Relaxed structures from a DFT study of Mn on Zr's site in Pb2ZrTiO6 (R3m)

They can include metastable forms and reference structures, such as a clean host or a free molecule. Learned potentials proposed many of the starting structures, and made any amorphous part.

A periodic cell (MnO36Pb12Ti6Zr5, charge +1, atomic moments summing to 2 μB), relaxed in r2SCAN with forces of up to 0.23 eV/Å left:
60
Lattice="5.7339 -6.621 -4.7477 -2.867 8.2762 -4.7477 5.7339 6.621 4.7477" pbc="T T T"
O 4.39 2.445 -7.803
Ti 2.797 1.64 -6.202
O 4.333 0.848 -5.361
O 5.777 -1.698 -5.261
O 2.876 3.313 -5.31
O 4.319 5.731 -5.342
O 7.102 5.729 -5.296
O 1.415 5.825 -5.276
Pb 5.798 3.418 -4.863
Pb 0.067 3.32 -4.749
Zr 5.743 0.026 -3.888
Zr 2.876 5.009 -3.873
Zr 8.65 5.026 -3.91
O 1.268 9.094 -3.059
O 7.249 -0.965 -2.875
O 4.211 -0.842 -2.864
O 1.379 4.071 -2.852
O 2.838 6.79 -2.881
O 8.599 6.762 -2.872
O 4.115 9.147 -2.871
O 5.782 1.754 -2.839
O 7.127 4.121 -2.848
O 4.414 4.154 -2.839
O 7.308 9.104 -2.847
Pb 5.882 -3.334 -2.488
Pb 8.539 1.892 -2.469
Pb 5.839 6.429 -2.472
Pb 0.039 6.96 -2.493
Pb 2.765 1.639 -2.438
Ti 2.91 -1.643 -1.512
Ti 5.673 3.268 -1.489
Ti -0.015 3.352 -1.496
Ti 2.982 8.235 -1.463
Ti 8.6 -1.543 -1.44
O 2.829 0.06 -0.568
O 7.16 2.495 -0.551
O 5.751 4.971 -0.565
O 1.421 7.487 -0.608
O 2.814 9.928 -0.571
O 4.292 12.434 -0.57
O 8.561 -0.017 -0.483
O 1.453 2.426 -0.547
O 4.268 2.455 -0.522
O 10.023 2.489 -0.548
O 7.19 7.443 -0.517
O 4.308 7.466 -0.516
Pb 0.143 0.126 -0.086
Pb 5.664 0.107 -0.077
Pb 2.784 4.79 -0.026
Pb 8.579 4.971 -0.024
Mn 2.85 1.632 0.75
Zr 8.625 1.66 0.915
Zr 5.677 6.571 0.921
O 2.797 3.153 1.672
O 8.575 3.429 1.895
O 4.198 5.61 1.906
O 7.234 5.744 1.888
O 5.77 8.342 1.891
O 4.367 10.658 1.894
Pb 5.731 3.276 2.292

A periodic cell (MnO36Pb12Ti6Zr5, charge -2, atomic moments summing to 4.8 μB), relaxed in r2SCAN with forces of up to 0.16 eV/Å left:
60
Lattice="5.7339 -6.621 -4.7477 -2.867 8.2762 -4.7477 5.7339 6.621 4.7477" pbc="T T T"
O 4.094 2.45 -7.594
Ti 2.894 1.669 -6.271
O 5.66 -1.638 -5.361
O 1.471 5.808 -5.358
O 4.296 0.851 -5.304
O 2.772 3.309 -5.315
O 4.325 5.722 -5.32
O 7.171 5.806 -5.327
Pb 2.878 -1.634 -4.778
Pb 5.719 3.319 -4.795
Zr 5.751 -0.011 -3.891
Zr 2.857 4.968 -3.894
Zr 8.59 4.983 -3.928
O 7.202 -0.986 -2.885
O 4.214 -0.849 -2.897
O 5.766 1.739 -2.894
O 4.337 4.044 -2.882
O 7.053 4.097 -2.918
O 1.269 4.157 -2.91
O 2.777 6.714 -2.885
O 8.604 6.696 -2.869
O 4.23 9.011 -2.88
O 7.157 8.963 -2.888
O 1.566 9.105 -2.863
Pb 5.776 -3.321 -2.451
Pb 8.66 1.705 -2.469
Pb 0.024 6.674 -2.464
Pb 5.775 6.761 -2.457
Pb 2.902 1.616 -2.331
Ti 2.828 -1.7 -1.515
Ti 8.583 -1.646 -1.522
Ti 0.002 3.313 -1.528
Ti 5.746 3.333 -1.529
Ti 2.85 8.263 -1.525
O 2.892 -0.039 -0.582
O 8.583 0.006 -0.606
O 10.059 2.433 -0.575
O 1.424 2.537 -0.606
O 4.366 2.456 -0.591
O 7.198 2.527 -0.594
O 5.692 4.95 -0.558
O 1.42 7.434 -0.579
O 7.15 7.398 -0.59
O 4.319 7.476 -0.591
O 2.824 9.918 -0.576
O 4.384 12.379 -0.484
Pb 5.508 0.072 -0.058
Pb 5.715 9.927 -0.067
Pb 0.061 0.076 -0.014
Pb 2.889 4.791 -0.022
Zr 8.555 1.654 0.838
Mn 2.782 1.616 0.89
Zr 5.737 6.598 0.86
O 8.673 3.402 1.842
O 2.991 3.426 1.871
O 7.252 5.737 1.883
O 4.182 5.797 1.859
O 5.731 8.369 1.852
O 4.298 10.617 1.854
Pb 5.378 3.123 2.167

A periodic cell (MnO36Pb12Ti6Zr5, charge +3), relaxed in r2SCAN with forces of up to 0.20 eV/Å left:
60
Lattice="5.7339 -6.621 -4.7477 -2.867 8.2762 -4.7477 5.7339 6.621 4.7477" pbc="T T T"
O 4.611 2.528 -7.807
O 2.958 0.155 -7.562
O 1.685 2.557 -7.612
Ti 2.703 1.585 -6.192
O 5.532 -1.59 -5.328
O 4.304 0.943 -5.329
O 2.993 3.334 -5.34
O 7.093 5.722 -5.338
O 4.294 5.832 -5.325
O 1.404 5.873 -5.271
Pb 3.061 -1.724 -4.958
Pb 5.53 3.217 -4.894
Zr 5.807 -0.013 -3.883
Zr 2.777 4.933 -3.923
Zr 8.528 5.079 -3.931
O 1.476 9.242 -3.035
O 7.225 -1.016 -2.885
O 2.904 6.76 -2.89
O 4.145 -0.76 -2.847
O 5.583 1.754 -2.803
O 1.27 4.11 -2.841
O 4.354 4.183 -2.838
O 4.221 9.067 -2.83
O 7.114 4.099 -2.729
Pb 6.006 -3.425 -2.563
Pb 3.014 1.515 -2.467
Pb 8.745 1.864 -2.545
Pb 5.489 6.42 -2.507
Pb -0.111 6.639 -2.457
Ti 2.917 -1.777 -1.618
Ti 5.859 3.316 -1.559
Ti 8.623 -1.539 -1.453
Ti 0.016 3.312 -1.53
Ti 2.941 8.223 -1.435
O 9.847 2.623 -0.567
O 1.369 7.524 -0.607
O 2.901 9.928 -0.578
O 8.558 0.007 -0.5
O 1.213 2.476 -0.493
O 5.581 4.935 -0.514
O 4.242 7.411 -0.481
O 7.125 7.479 -0.454
O 4.304 12.446 -0.525
O 2.878 0.268 -0.408
O 4.024 2.473 -0.418
O 7.026 2.456 -0.448
Pb 0.335 0.137 -0.168
Pb 5.89 -0.088 -0.129
Pb 3.008 4.779 -0.097
Pb 5.565 9.952 -0.044
Mn 3.1 1.581 0.847
Zr 8.667 1.61 0.9
Zr 5.748 6.56 0.934
O 2.79 3.091 1.656
O 4.253 10.681 1.829
O 8.542 3.434 1.915
O 4.178 5.58 1.871
O 5.517 8.342 1.938
O 7.184 5.875 2.121
Pb 5.81 3.288 2.277

A periodic cell (MnO36Pb12Ti6Zr5, charge +2, atomic moments summing to 1 μB), relaxed in r2SCAN with forces of up to 0.25 eV/Å left:
60
Lattice="5.7339 -6.621 -4.7477 -2.867 8.2762 -4.7477 5.7339 6.621 4.7477" pbc="T T T"
O 4.582 2.289 -7.748
O 1.69 2.625 -7.621
Ti 2.76 1.617 -6.165
O 7.054 5.604 -5.377
O 5.72 -1.657 -5.299
O 4.217 0.741 -5.299
O 3.012 3.333 -5.321
O 1.414 5.805 -5.319
O 4.273 5.895 -5.301
Pb 3.071 -1.616 -4.922
Pb 5.72 3.317 -4.822
Zr 2.825 4.957 -3.896
Zr 8.572 5.06 -3.934
Zr 5.818 0.009 -3.843
O 1.432 9.301 -2.962
O 4.278 -0.939 -2.856
O 1.34 4.016 -2.853
O 7.117 4.056 -2.854
O 2.673 6.772 -2.887
O 4.203 8.988 -2.852
O 7.313 -0.924 -2.845
O 5.611 1.76 -2.817
O 4.406 4.255 -2.826
O 8.481 6.772 -2.832
O 1.593 -0.682 -2.71
Pb 5.807 -3.309 -2.464
Pb 8.673 1.94 -2.512
Pb 5.715 6.408 -2.464
Pb 2.925 1.655 -2.409
Pb 0.004 6.646 -2.424
Ti 2.843 -1.798 -1.627
Ti 8.605 -1.517 -1.452
Ti 0.026 3.287 -1.485
Ti 5.754 3.268 -1.441
Ti 2.945 8.199 -1.435
O 1.314 2.323 -0.572
O 1.347 7.548 -0.583
O 8.768 -0.012 -0.484
O 7.115 2.397 -0.506
O 9.938 2.603 -0.533
O 4.258 2.662 -0.483
O 5.838 4.997 -0.546
O 4.225 7.322 -0.506
O 7.101 7.573 -0.471
O 2.959 9.895 -0.548
O 4.302 12.546 -0.499
O 3.113 0.317 -0.426
Pb 5.644 -0.034 -0.052
Pb 0.089 0.135 -0.076
Pb 2.966 4.805 -0.126
Pb 5.656 9.91 -0.01
Mn 2.919 1.514 0.89
Zr 8.599 1.617 0.892
Zr 5.753 6.544 0.943
O 2.62 3.061 1.553
O 8.48 3.401 1.939
O 4.263 5.452 1.857
O 5.514 8.345 1.888
O 4.306 10.735 1.886
Pb 5.626 3.204 2.239

A periodic cell (MnO78Pb26Ti13Zr12, charge +3), relaxed in r2SCAN:
130
Lattice="11.4679 -3.3105 4.7477 8.6009 1.6552 -9.4954 2.867 8.2762 9.4954" pbc="T T T"
O 10.028 2.327 -7.595
Ti 8.63 1.721 -6.235
O 9.963 0.729 -5.294
O 15.72 0.766 -5.32
O 7.138 0.926 -5.308
O 12.847 0.907 -5.277
O 8.714 3.339 -5.306
Pb 11.457 3.38 -4.763
Zr 17.223 0.086 -3.903
Zr 8.595 4.998 -3.865
Zr 11.475 0.027 -3.822
O 15.774 -0.987 -2.878
O 18.735 -0.857 -2.874
O 13.046 -0.776 -2.851
O 5.586 1.796 -2.858
O 11.387 1.8 -2.851
O 12.891 4.057 -2.888
O 10.193 4.246 -2.867
O 17.104 1.776 -2.834
O 7.147 4.029 -2.844
Pb 14.357 1.724 -2.429
Pb 8.615 1.76 -2.371
Pb 11.487 6.59 -2.445
Ti 14.367 -1.611 -1.482
Ti 5.743 3.312 -1.466
Ti 11.485 3.314 -1.487
Ti 17.205 3.33 -1.485
O 14.424 0.046 -0.562
O 7.092 2.402 -0.577
O 12.9 2.467 -0.567
O 18.622 2.464 -0.552
O 10.006 2.693 -0.552
O 11.606 5.022 -0.59
O 10.006 7.406 -0.557
O 3.055 0.018 -0.542
O 4.237 2.596 -0.547
O 15.745 2.592 -0.541
O 12.897 7.551 -0.532
O 8.784 0.407 -0.364
Pb 11.514 -0.112 -0.087
Pb 5.702 -0.041 -0.129
Pb 8.633 4.808 -0.148
Pb 17.174 0.073 -0.019
Pb 14.3 4.972 -0.029
Pb 11.46 9.89 -0.02
Mn 8.633 1.509 0.943
Zr 2.921 1.642 0.927
Zr 14.304 1.669 0.903
Zr 11.409 6.587 0.875
Zr 17.193 6.656 0.897
O 8.447 3.086 1.519
O 7.406 0.775 1.758
O 9.982 1.065 1.782
O 9.994 5.487 1.849
O 5.737 -1.461 1.858
O 11.291 -1.476 1.866
O 12.76 0.736 1.859
O 4.588 0.931 1.864
O 15.891 0.913 1.887
O 2.806 3.407 1.907
O 14.238 3.444 1.894
O 19.967 3.445 1.897
O 7.336 5.679 1.893
O 15.715 5.741 1.926
O 13.017 5.873 1.887
O 18.769 5.879 1.899
O 11.404 8.336 1.905
Pb 8.6 -1.809 2.286
Pb 14.504 -1.737 2.278
Pb 5.754 3.303 2.302
Pb 11.48 3.312 2.301
Pb 17.173 3.305 2.331
Pb 14.169 8.16 2.269
Pb 8.646 8.56 2.277
Ti 5.642 -0.061 3.308
Ti 11.583 -0.082 3.32
Ti 14.357 4.962 3.278
Ti 20.071 4.953 3.268
Ti 8.632 5.099 3.306
O 9.969 3.977 4.118
O 7.205 4.148 4.141
O 10.012 -0.736 4.173
O 11.544 1.63 4.163
O 5.872 1.652 4.156
O 17.277 1.69 4.189
O 4.3 4.105 4.167
O 15.72 4.098 4.229
O 12.826 4.223 4.156
O 18.585 4.258 4.223
O 14.31 6.629 4.231
O 20.156 6.634 4.186
O 12.871 -0.928 4.251
O 8.727 6.613 4.272
Pb 11.62 6.753 4.632
Pb 8.611 1.728 4.686
Pb 14.428 1.651 4.715
Pb 17.249 6.59 4.727
Pb 5.762 6.681 4.74
Zr 5.758 3.327 5.591
Zr 11.486 3.277 5.575
Zr 17.297 3.288 5.663
Zr 8.679 8.313 5.651
O 10.022 2.356 6.622
O 15.741 2.38 6.616
O 13.027 2.499 6.622
O 7.336 2.572 6.637
O 5.728 5.099 6.616
O 7.138 7.428 6.636
O 4.44 7.522 6.644
O 17.084 5.043 6.685
O 11.363 5.057 6.652
O 12.847 7.387 6.689
O 10.214 7.611 6.757
Pb 14.494 4.939 7.027
Pb 11.513 0.11 7.053
Pb 8.502 4.904 7.054
Ti 11.459 6.446 7.861
Ti 14.352 1.687 7.993
Ti 5.73 6.631 8.007
O 12.891 0.942 8.944
O 8.72 3.362 8.941
O 14.453 3.373 8.919
O 7.165 5.774 8.929
O 12.86 5.843 8.968
O 18.609 5.77 8.95
O 10.032 5.953 8.974
O 15.711 5.981 8.969
Pb 11.427 3.308 9.465
Zr 14.325 4.979 10.384
O 12.847 4.072 11.39

A periodic cell (MnO78Pb26Ti13Zr12, charge +1, atomic moments summing to 2 μB), relaxed in r2SCAN:
130
Lattice="11.4679 -3.3105 4.7477 8.6009 1.6552 -9.4954 2.867 8.2762 9.4954" pbc="T T T"
O 9.982 2.435 -7.612
Ti 8.635 1.688 -6.245
O 7.183 0.822 -5.341
O 10.04 0.798 -5.316
O 12.936 0.84 -5.261
O 8.63 3.308 -5.319
Pb 11.477 3.319 -4.766
Zr 11.505 -0.028 -3.861
Zr 17.242 0.062 -3.909
Zr 8.616 4.966 -3.868
O 18.709 -0.962 -2.9
O 13.032 -0.878 -2.854
O 15.761 -0.947 -2.904
O 11.444 1.74 -2.867
O 5.699 1.771 -2.876
O 12.873 4.033 -2.868
O 7.094 4.086 -2.861
O 10.156 4.095 -2.874
O 17.202 1.744 -2.826
Pb 11.452 6.7 -2.456
Pb 8.671 1.596 -2.446
Pb 14.36 1.727 -2.425
Ti 14.331 -1.629 -1.487
Ti 5.783 3.306 -1.5
Ti 11.483 3.306 -1.508
Ti 17.222 3.317 -1.503
O 2.846 0.006 -0.562
O 14.404 0.005 -0.559
O 4.332 2.465 -0.57
O 7.223 2.46 -0.558
O 12.895 2.454 -0.569
O 15.768 2.508 -0.553
O 18.648 2.498 -0.551
O 11.481 4.942 -0.565
O 17.229 4.997 -0.572
O 12.916 7.435 -0.583
O 10.068 7.471 -0.567
O 8.628 0.068 -0.545
O 10.001 2.464 -0.549
Pb 5.924 0.027 -0.087
Pb 8.611 4.799 -0.079
Pb 11.357 0.076 -0.049
Pb 17.188 0.061 -0.039
Pb 14.363 4.976 -0.024
Mn 8.635 1.647 0.709
Zr 2.947 1.624 0.914
Zr 14.326 1.654 0.898
Zr 11.421 6.567 0.865
O 7.284 0.908 1.688
O 9.966 0.887 1.69
O 8.577 3.206 1.675
O 5.874 -1.492 1.871
O 11.414 -1.501 1.874
O 4.519 0.819 1.876
O 12.746 0.826 1.876
O 15.855 0.799 1.901
O 2.873 3.406 1.885
O 14.331 3.432 1.866
O 20.09 3.402 1.879
O 7.282 5.629 1.874
O 9.959 5.625 1.885
O 18.736 5.716 1.861
O 13.042 5.831 1.859
O 15.73 5.756 1.895
O 11.563 8.339 1.858
Pb 6.094 3.083 2.219
Pb 8.598 8.541 2.247
Pb 14.527 -1.738 2.303
Pb 8.63 -1.416 2.253
Pb 11.314 3.168 2.259
Pb 17.244 3.357 2.315
Pb 14.143 8.109 2.26
Ti 20.083 5.012 3.247
Ti 5.673 -0.071 3.282
Ti 11.586 -0.048 3.29
Ti 14.336 4.916 3.259
Ti 8.624 5.056 3.279
O 5.813 1.645 4.143
O 7.228 4.045 4.131
O 10.005 4.058 4.146
O 7.216 -0.791 4.155
O 10.048 -0.788 4.158
O 12.931 -0.803 4.233
O 11.44 1.65 4.153
O 17.245 1.637 4.197
O 12.9 4.148 4.178
O 15.772 4.11 4.188
O 4.293 4.156 4.242
O 18.624 4.178 4.186
O 14.317 6.615 4.188
O 20.074 6.625 4.171
O 8.606 6.57 4.266
Pb 14.385 1.648 4.74
Pb 8.644 1.717 4.665
Pb 17.267 6.551 4.72
Pb 5.718 6.66 4.733
Pb 11.53 6.665 4.719
Zr 5.758 3.311 5.592
Zr 11.481 3.333 5.603
Zr 17.264 3.266 5.643
Zr 8.636 8.294 5.607
O 9.974 2.431 6.626
O 12.966 2.409 6.6
O 7.281 2.45 6.628
O 15.663 2.484 6.625
O 17.208 5.035 6.621
O 5.839 5.075 6.599
O 11.472 5.092 6.628
O 4.369 7.368 6.616
O 12.819 7.438 6.634
O 7.058 7.504 6.632
O 10.149 7.465 6.642
Pb 11.568 0.113 7.05
Pb 8.571 4.92 7.067
Pb 14.429 4.875 7.053
Ti 14.413 1.629 8.005
Ti 5.75 6.614 8.011
Ti 11.491 6.602 7.988
O 12.912 0.832 8.918
O 14.344 3.328 8.913
O 7.18 5.8 8.939
O 10.051 5.84 8.928
O 12.918 5.826 8.939
O 15.817 5.77 8.944
O 18.674 5.802 8.898
Pb 11.495 3.294 9.466
Pb 2.922 8.236 9.467
Zr 8.627 4.996 10.391
Zr 14.336 5.005 10.378
O 12.853 4.056 11.366

A periodic cell (MnO78Pb26Ti13Zr12, charge -1, atomic moments summing to 3.9 μB), relaxed in r2SCAN:
130
Lattice="11.4679 -3.3105 4.7477 8.6009 1.6552 -9.4954 2.867 8.2762 9.4954" pbc="T T T"
O 9.947 2.411 -7.618
Ti 8.643 1.65 -6.241
O 7.155 0.831 -5.329
O 10.009 0.793 -5.294
O 12.872 0.827 -5.322
O 15.736 0.779 -5.29
O 8.617 3.307 -5.332
Pb 11.535 3.29 -4.792
Zr 11.511 -0.011 -3.875
Zr 17.22 0.014 -3.9
Zr 8.616 4.935 -3.862
O 13.024 -0.89 -2.865
O 15.733 -0.922 -2.869
O 18.706 -0.904 -2.88
O 11.508 1.746 -2.889
O 17.189 1.752 -2.861
O 10.163 4.097 -2.896
O 12.858 4.068 -2.904
O 5.71 1.738 -2.846
O 7.106 4.043 -2.841
Pb 8.663 1.628 -2.376
Pb 14.375 1.672 -2.419
Pb 11.428 6.646 -2.429
Ti 14.339 -1.647 -1.485
Ti 5.763 3.3 -1.478
Ti 11.511 3.32 -1.521
Ti 17.217 3.293 -1.502
O 2.866 0.005 -0.574
O 14.389 0.001 -0.567
O 4.309 2.456 -0.564
O 10.1 2.492 -0.632
O 12.951 2.487 -0.581
O 18.652 2.474 -0.568
O 11.511 4.975 -0.582
O 17.235 4.968 -0.586
O 10.066 7.451 -0.576
O 12.9 7.467 -0.556
O 8.621 0.027 -0.509
O 7.195 2.44 -0.492
O 15.793 2.477 -0.55
Pb 11.306 0.087 -0.05
Pb 5.813 0.03 -0.003
Pb 17.19 0.013 -0.016
Pb 8.604 4.791 -0.035
Pb 14.344 4.948 -0.01
Pb 11.47 9.859 -0.021
Mn 8.557 1.628 0.783
Zr 2.883 1.641 0.898
Zr 14.315 1.644 0.903
Zr 11.463 6.578 0.892
Zr 17.234 6.609 0.883
O 9.987 0.847 1.775
O 8.633 3.242 1.774
O 11.375 -1.515 1.87
O 7.063 0.665 1.904
O 4.382 0.789 1.896
O 12.747 0.8 1.865
O 15.843 0.751 1.896
O 2.851 3.412 1.868
O 14.373 3.399 1.887
O 20.107 3.381 1.866
O 7.247 5.624 1.868
O 9.943 5.655 1.864
O 15.713 5.725 1.868
O 18.713 5.683 1.885
O 13.016 5.754 1.881
O 11.426 8.346 1.876
Pb 8.63 -1.359 2.227
Pb 11.138 3.133 2.194
Pb 14.467 -1.713 2.311
Pb 5.902 3.242 2.274
Pb 17.204 3.371 2.321
Pb 14.454 8.215 2.307
Pb 8.639 8.438 2.281
Ti 5.767 0.007 3.244
Ti 11.529 -0.026 3.26
Ti 14.302 4.926 3.254
Ti 8.603 5.023 3.26
Ti 20.081 4.991 3.261
O 9.991 -0.773 4.149
O 7.197 4.079 4.149
O 12.889 -0.821 4.191
O 5.744 1.648 4.189
O 17.211 1.619 4.198
O 11.427 1.654 4.154
O 4.316 4.145 4.17
O 10.01 4.086 4.155
O 15.793 4.114 4.172
O 18.639 4.124 4.178
O 12.94 4.161 4.242
O 8.612 6.593 4.206
O 14.352 6.612 4.175
O 20.087 6.576 4.227
Pb 8.647 1.686 4.689
Pb 14.364 1.684 4.734
Pb 17.246 6.61 4.717
Pb 5.697 6.669 4.731
Pb 11.546 6.652 4.722
Zr 5.756 3.327 5.613
Zr 11.479 3.325 5.598
Zr 17.242 3.301 5.628
Zr 8.631 8.277 5.629
O 9.968 2.42 6.612
O 12.974 2.43 6.61
O 7.274 2.463 6.637
O 15.671 2.461 6.606
O 17.228 5.038 6.636
O 5.763 5.085 6.61
O 11.45 5.075 6.634
O 4.375 7.412 6.62
O 7.069 7.448 6.623
O 10.154 7.436 6.642
O 12.827 7.41 6.634
Pb 11.501 0.025 7.067
Pb 8.576 4.918 7.078
Pb 14.37 4.931 7.063
Ti 14.368 1.638 7.994
Ti 5.735 6.612 8.012
Ti 11.463 6.613 7.999
O 12.901 0.837 8.912
O 14.339 3.318 8.917
O 7.163 5.766 8.913
O 10.032 5.834 8.945
O 12.912 5.804 8.921
O 15.797 5.764 8.934
O 18.657 5.798 8.934
Pb 11.497 3.255 9.481
Zr 14.317 5 10.385
O 12.834 4.056 11.369
O 8.511 6.683 11.39

A periodic cell (MnO78Pb26Ti13Zr12, charge -2, atomic moments summing to 4.8 μB), relaxed in r2SCAN with forces of up to 0.13 eV/Å left:
130
Lattice="11.4679 -3.3105 4.7477 8.6009 1.6552 -9.4954 2.867 8.2762 9.4954" pbc="T T T"
O 9.953 2.443 -7.609
Ti 8.623 1.651 -6.239
O 7.166 0.828 -5.326
O 10.021 0.822 -5.296
O 15.743 0.806 -5.285
O 12.875 0.853 -5.318
O 8.613 3.319 -5.325
Pb 11.488 3.292 -4.773
Zr 11.485 0.007 -3.881
Zr 17.211 -0.002 -3.879
Zr 8.604 4.952 -3.86
O 12.997 -0.888 -2.872
O 15.687 -0.871 -2.869
O 18.729 -0.859 -2.87
O 11.489 1.747 -2.862
O 5.706 1.755 -2.878
O 17.195 1.76 -2.869
O 7.073 4.09 -2.872
O 10.126 4.082 -2.865
O 12.821 4.091 -2.888
Pb 14.358 1.657 -2.421
Pb 11.437 6.667 -2.421
Pb 8.607 1.664 -2.313
Ti 14.336 -1.642 -1.492
Ti 5.74 3.331 -1.499
Ti 11.479 3.329 -1.498
Ti 17.211 3.308 -1.498
O 2.879 0.004 -0.566
O 8.69 -0.034 -0.58
O 14.375 0.013 -0.578
O 4.282 2.486 -0.584
O 7.139 2.486 -0.577
O 10.094 2.488 -0.562
O 12.932 2.501 -0.571
O 15.781 2.487 -0.567
O 18.65 2.484 -0.574
O 11.476 4.984 -0.562
O 17.214 4.97 -0.582
O 10.067 7.474 -0.58
O 12.907 7.467 -0.569
Pb 17.169 0.006 -0.027
Pb 5.804 0.082 0.009
Pb 11.249 0.108 -0.043
Pb 8.602 4.869 0.009
Pb 14.354 4.965 -0.008
Zr 2.865 1.661 0.876
Mn 8.528 1.691 0.89
Zr 14.298 1.658 0.892
Zr 11.478 6.619 0.891
O 11.418 -1.552 1.896
O 7.09 0.649 1.915
O 4.403 0.819 1.872
O 10.138 0.794 1.899
O 12.824 0.773 1.913
O 15.835 0.762 1.857
O 2.885 3.416 1.867
O 14.381 3.414 1.882
O 20.102 3.396 1.867
O 8.712 3.464 1.909
O 7.235 5.716 1.879
O 15.705 5.739 1.854
O 18.714 5.704 1.878
O 9.943 5.808 1.891
O 13.014 5.764 1.881
O 11.454 8.393 1.868
Pb 8.642 -1.35 2.247
Pb 11.149 3.154 2.214
Pb 14.385 -1.632 2.31
Pb 5.728 3.343 2.318
Pb 17.194 3.377 2.311
Pb 14.454 8.25 2.307
Pb 8.628 8.279 2.316
Ti 5.774 0.035 3.243
Ti 11.486 0.011 3.242
Ti 14.298 4.946 3.247
Ti 8.592 4.96 3.249
Ti 20.082 5.006 3.256
O 10 -0.792 4.18
O 12.893 -0.839 4.187
O 5.736 1.672 4.185
O 11.442 1.663 4.189
O 17.183 1.662 4.18
O 4.32 4.139 4.155
O 7.165 4.139 4.183
O 10.034 4.146 4.203
O 15.79 4.145 4.166
O 18.645 4.138 4.172
O 8.595 6.639 4.177
O 14.371 6.634 4.155
O 20.078 6.598 4.221
O 12.95 4.172 4.256
Pb 8.62 1.67 4.729
Pb 14.353 1.677 4.718
Pb 11.492 6.62 4.715
Pb 17.227 6.636 4.712
Pb 5.734 6.66 4.722
Zr 5.736 3.327 5.63
Zr 11.484 3.315 5.609
Zr 17.218 3.329 5.614
Zr 8.619 8.276 5.623
O 9.953 2.43 6.615
O 12.988 2.424 6.631
O 15.69 2.438 6.61
O 7.258 2.452 6.629
O 5.746 5.079 6.62
O 11.451 5.058 6.626
O 17.226 5.069 6.623
O 12.852 7.344 6.6
O 4.383 7.405 6.623
O 7.082 7.415 6.617
O 10.141 7.412 6.631
Pb 11.474 -0.007 7.068
Pb 8.595 4.95 7.067
Pb 14.343 5.002 7.061
Ti 14.332 1.668 7.995
Ti 5.744 6.631 8.002
Ti 11.466 6.611 7.99
O 12.91 0.823 8.923
O 14.34 3.304 8.931
O 7.171 5.776 8.912
O 10.04 5.808 8.944
O 12.923 5.776 8.912
O 15.792 5.765 8.925
O 18.644 5.804 8.928
Pb 11.494 3.297 9.485
Zr 8.629 4.978 10.373
Zr 14.336 4.999 10.381
O 12.832 4.064 11.361
O 8.499 6.694 11.397
Pb 14.335 4.955 14.218
